Calculated properties

At the rVV10 level, hexagonal CrH (space group P6₃/mmc) shows a bulk modulus K of 245 GPa. When it is measured, the bulk modulus is 248 GPa (298 K, DAC XRD compression).
According to PBEsol, Reuss's bound at 300 K, on the crystal relaxed again in that, CoP (space group Pnma) has a bulk modulus K of 209 GPa.
According to GGA-PBEsol, NbRh₃ (space group Pm3̄m) has a bulk modulus K of 283 GPa.
At the r2SCAN, Reuss's bound at 300 K level, TbVO₄ (space group I4₁/amd) shows a bulk modulus K of 136 GPa. As measured, TbVO4 (I41/amd) has a bulk modulus of 122 GPa (zircon, powder, 300 K, high-pressure synchrotron XRD).